[TPSSh] Mg3CdF8 [Immm, #71] (remark: doubtful: it includes the strain energy of another functional's geometry): ΔE_mix vs. P42/mnm MgF2 and P42/mnm CdF2 = 28.14 meV/atom
[r2SCANh] AgNCO [P21/m, #11], -3% axial strain in the [100] direction: calculated VBM–CBM gap = 4.15 eV
[PBEsol] CaSnTe2 [R-3m, #166] (remark: doubtful): static dielectric constant ε_0 = 32.4
[PBEsol] La3P2S [P-3m1]: lowest optical-branch frequency at the BZ center (negative for an imaginary mode) = 85.12 cm⁻¹, e-ph resistivity at room temperature (I ∥ ab) = 20.33 micro-ohm cm, e-ph resistivity at room temperature (I ∥ c) = 23.36 micro-ohm cm, total EPC strength λ = 0.224, electronic mean free path at room temperature = 11.62 nm
[PBEsol] Cu4In3GaO8 [P-3m1, #164]: V/N = 13.0 Å³ per atom
[HSE06] Sn4PbGeS2Te4 [Cm] (remark: doubtful: it includes the strain energy of another functional's geometry): ΔE_mix vs. P3m1 Sn2GeSTe2 and P3m1 Sn2PbSTe2 = -6.542 meV/atom
[PBEsol] SrCaO2 [I41/amd, #141]: formation energy per atom = -2.92 eV atom⁻¹
[HSE06] TlPO4 [I-4, #82] (remark: doubtful: it relaxed to a cell whose proportions differ from the given one's by over 8%): lowest optical-branch frequency at the BZ center (negative for an imaginary mode) = 89.60 cm⁻¹
[r2SCAN] VRhSb [F-43m, #216], at a pressure of 2.5 GPa (remark: without LO-TO splitting): highest phonon wavenumber at q = 0 (without LO–TO splitting) = 222 cm⁻¹
[r2SCAN] Sc6CuAuIn4 [I4/mmm, #139]: lowest optical-branch frequency at the BZ center (negative for an imaginary mode) = -29.66 cm⁻¹
[PBEsol] Ti6Mn3TlCd2 [Cmmm, #65] (remark: without LO-TO splitting): highest phonon wavenumber at q = 0 (without LO–TO splitting) = 308 cm⁻¹
[r2SCAN] TiNb2RuN4 [Pmm2, #25]: theoretical density = 7.484 g cm⁻³, average nearest-neighbour interatomic distance = 2.101 Å, cell length a = 2.889 Å, b-axis lattice constant = 5.472 Å, lattice parameter c = 5.484 Å, average distance from the Ru site to its 6 nearest neighbors = 2.269 Å
[r2SCAN+D3(BJ)] Ga4TeSeS2 [R3m, #160]: V/N = 24.4 Å³ per atom
[r2SCAN] CaFeO4 [I41/a, #88]: conduction-band effective mass = 2.58 m₀
[PET-OMat-S (machine-learned potential)] FeB2O4 [C2/c, #15] (remark: not the ground state): lowest optical-branch frequency at the BZ center (negative for an imaginary mode) = 141.8 cm⁻¹
[PET-MAD-S 1.6 (machine-learned potential)] TiTaNbIr [F-43m, #216]: formation energy per atom = -0.47 eV atom⁻¹
[PBEsol] CuS [P63mc, #186], (0001)-plane biaxial strain: +2.4%: near-Fermi-level density of states (DOS, window half-width ≈ 0.4 eV) = 0.785 states/eV per atom, strain energy = 7.468 meV/atom, average in-plane normal stress (+ tensile, − compressive) = 2.869 GPa
[PET-OMat-S (machine-learned potential)] RbGeP [R3m, #160]: C44 = 18.33 GPa, Hill-averaged Poisson ratio = 0.224, v_L (polycrystal) = 3.964 km s⁻¹, polycrystalline transverse sound velocity = 2.363 km s⁻¹, elastic Debye temperature θ_D = 256.9 K
[PBEsol] Na2Mg2SbAs [P4mm, #99], 1:1 superlattice: conduction-band effective mass = 0.14 m₀
[PBEsol] Be6S5O [P31m, #157]: orientationally averaged electronic relative permittivity ε_r,∞ = 5.342, orientationally averaged refractive index in the long-wavelength limit = 2.311, Δn (n_e − n_o) = 0.024
[HISS] AlB2-type MnB2 [P6/mmm, #191], sheared by +3.38% between the [0001] and [11-20] axes: magnetic moment per atom = 0.00 μB per atom; vs lab value: unstrained MnB2 (AlB2 type, P6/mmm): saturation moment per atom = 0.0633 μB
[r2SCAN] AlBN2 [P-4m2, #115], -1.5% axial strain in the [100] direction: V/N = 7.9 Å³ per atom
[HSE06] TiPt2Ga [P63/mmc, #194]: near-Fermi-level density of states (DOS, window half-width ≈ 0.2 eV) = 0.333 states/eV per atom
[SevenNet-l3i5+D3(BJ) (machine-learned potential)] SiBr3 [R-3, #148]: V/N = 33.9 Å³ per atom; vs lab value: SiBr3 (C2/m): volume = 33.76 Å³/atom (173 K, diffraction)
[r2SCAN] Ba2Ge [Fm-3m, #225]: cell length a = 8.011 Å, theoretical density = 4.487 g cm⁻³, average nearest-neighbour interatomic distance = 3.469 Å, mean bond length at the Ba site for 4-fold coordination = 3.469 Å
[HSE06] MgSc2Pd3 [P4/mmm, #123], +2.4% axial strain in the [110] direction: strain energy = 4.356 meV/atom, applied uniaxial stress (σ > 0 for tension) = 2.732 GPa
[r2SCAN] MgCaO2 [R-3m, #166]: lowest optical-branch frequency at the BZ center (negative for an imaginary mode) = 211.1 cm⁻¹, orientationally averaged electronic relative permittivity ε_r,∞ = 3.384, orientationally averaged refractive index in the long-wavelength limit = 1.839, Δn (n_e − n_o) = -0.002
[r2SCAN] Hg4SeSPo2 [I-4]: theoretical density = 8.405 g cm⁻³, average nearest-neighbour interatomic distance = 2.688 Å, cell length a = 6.426 Å, lattice parameter c = 12.74 Å, average distance from the Hg site to its 4 nearest neighbors = 2.782 Å
[PET-OMat-S (machine-learned potential)] Zn2Al7 [P-31m, #162] (remark: without LO-TO splitting): highest phonon wavenumber at q = 0 (without LO–TO splitting) = 277 cm⁻¹
[PBEsol] RbScS2 [P63/mmc, #194]: lowest optical-branch frequency at the BZ center (negative for an imaginary mode) = 59.75 cm⁻¹, orientationally averaged electronic relative permittivity ε_r,∞ = 5.867, orientationally averaged refractive index in the long-wavelength limit = 2.422, Δn (n_e − n_o) = -0.344
[revM06] Ga3AlPAs3 [Pmm2, #25]: calculated direct band gap = 3.321 eV
[r2SCAN+D3(BJ)] V2W3C5 [Amm2, #38]: V/N = 9.9 Å³ per atom